First-principles data

| crystal | symmetry | case | functional | remark | result | measured |
|---|---|---|---|---|---|---|
| AlIrMgZr | F-43m, no. 216 | - | PBEsol | - | lowest zone-center optical phonon frequency (negative if imaginary) 150.9 cm-1; one-third of the trace of the high-frequency dielectric tensor 19.24; long-wavelength index of refraction (isotropic average) 4.387; Δn (n_e − n_o) 0.000 | - |
| ordered Zr0.5Hf0.5S1.75Se0.25 | Cm, no. 8 | - | PBEsol | doubtful: the gap is so narrow that the bands may be inverted | hole effective mass (harmonic mean over directions) 0.382 m_e | - |
| GaMn2NPd | P4/mmm, no. 123 | - | LDA | not the ground state | volume 11.6 Å³ per atom | - |
| Ti3Mo2 | R-3m | - | HSE06 | - | DOS within ~0.2 eV of E_F 0.720 states/eV per atom | - |
| CMoN2Ti4 | P-6m2, no. 187 | - | mBEEF | - | DOS within ~0.2 eV of E_F 0.531 states/eV per atom | - |
| gallium(II) sulfide | R-3m, no. 166 | under uniaxial strain of +1.2% in the [11-20] direction | TASK | - | hole effective mass (harmonic mean over directions) 0.595 m_e | - |
| yttrium arsenate | I41/amd, no. 141 | - | r2SCAN | - | volume 11.0 Å³ per atom | volume = 12.40 Å³/atom (diffraction) |
| MgPb2S5Sn2 | R-3m, no. 166 | - | HSE06 | - | computed bandgap energy 0.30 eV | - |
| Al8Cu4U | I4/mmm, no. 139 | - | r2SCAN | doubtful: the cell isn't fully relaxed | DOS within ~0.4 eV of E_F 0.366 states/eV per atom; spin polarization near the Fermi level 30.55 %; largest single-site spin moment (m_max) 2.566 Bohr magnetons | - |
| Ni3O7Zn | R-3, no. 148 | (0001) in-plane biaxial strain of -1% | PBEsol | doubtful | hole effective mass (harmonic mean over directions) 5.593 m_e | - |
| phosphoric acid | Cm, no. 8 | under 2 GPa | HSE06+BSE | - | lowest direct exciton binding energy 1.209 eV; refractive index n at 589 nm with electron-hole interaction 1.634 | H3PO4 (P21/c) at ambient pressure: refractive index = 1.505 (at 589 nm, greatest principal value) |
| Sc2CuC2 | C2/m | -1% uniaxial strain along [001] | r2SCAN | - | maximum first-shell Sc–neighbour separation r_max 2.458 angstrom; mean transverse strain ε_trans 0.289 % | - |
| Rh4Fe | R-3m | - | PET-OMat-S (machine-learned potential) | - | volume 13.7 Å³ per atom | - |
| As2SSe2 | R-3m, no. 166 | - | rev-vdW-DF2 | - | volume 22.3 Å³ per atom | - |
| BeCu2PbTe4 | I-4, no. 82 | - | WC | doubtful: it includes the strain energy of another functional's geometry | E_f -0.11 eV/atom | - |
| Sc3InAlN5 | R3m | at 4 GPa | r2SCAN | - | ΔV/V_0 -1.766 % | - |
| FeAgO4 | I-4 | +1.6% biaxial strain in the (100) plane | r²SCAN+rVV10 | - | DOS within ~0.2 eV of E_F 0.369 states/eV per atom; spin polarization near the Fermi level 64.56 %; largest single-site spin moment (m_max) 1.100 Bohr magnetons | - |
| Al3CuPt | I4mm, no. 107 | - | r2SCAN | - | volume 14.3 Å³ per atom | - |
| tetragonal zinc orthotitanate | - | (001) in-plane biaxial strain of +1.5% | r2SCAN | - | computed lowest direct band-gap energy E_dir 2.862 eV | unstrained Zn2TiO4 (cubic inverse spinel, Fd-3m): optical gap = 3.56 eV (direct Tauc plot, phase assigned within multiphase powder, diffuse reflectance Tauc plot) |
| niobium diphosphide | C2/m, no. 12 | (010) in-plane biaxial strain of -2% | PET-MAD-S 1.6 (machine-learned potential) | - | elastic strain energy 15.73 meV per atom; avg. in-plane stress (+ = tension) -8.126 GPa | - |
| Co2GaIr2Mn2Si | P-4m2, no. 115 | - | PBEsol | - | volume 12.3 Å³ per atom | - |
| FeInRuV | F-43m, no. 216 | in the TaRuFeIn lattice | r2SCAN | doubtful: the cells may be in different spin or electronic states, so their differences needn't come from the stated change | DOS within ~0.2 eV of E_F 0.901 states/eV per atom; Voigt–Reuss–Hill shear modulus 29.89 GPa; Young's modulus E in the Hill approximation 83.74 GPa; C11 150.4 GPa; C12 136.0 GPa; C44 68.91 GPa | - |
| BaNi2Si | Pmmn, no. 59 | - | HSE06 | - | computed bandgap energy 0.00 eV | - |
| Nb2GaC MAX phase | P63/mmc | +1% uniaxial strain along [0001] | HSE06 | - | volume 14.3 Å³ per atom | - |
| CO2 | Pbcn | at 0.5 GPa | HSE06+D3 | - | computed lowest direct band-gap energy E_dir 8.384 eV | - |
| PdSn2Sr | Cmcm, no. 63 | - | PBEsol | - | E_f -0.72 eV/atom | - |
| NiAs-type IrSn | P63/mmc, no. 194 | under 6 GPa | MACE-MPA-0 (machine-learned potential) | - | volume 19.3 Å³ per atom | IrSn (P63/mmc) at ambient pressure: volume = 19.05 Å³/atom (diffraction) |
| Zr3Ge2SiN8 | R3m | - | SevenNet-0 (machine-learned potential) | - | E_f -0.81 eV/atom | - |
| Al4Ca5Sn | P4/mmm, no. 123 | - | r2SCAN | - | DOS within ~0.2 eV of E_F 0.409 states/eV per atom | - |
| Cu5Ta | P-62m, no. 189 | - | PET-OMat-S (machine-learned potential) | - | E_f 0.09 eV/atom | - |
| GaO3Sc | P63/mmc, no. 194 | - | PBEsol | - | static dielectric constant ε_0 42.7 | - |
| Au4Zn5 | I4/mmm, no. 139 | - | PBEsol | - | E_f -0.17 eV/atom | - |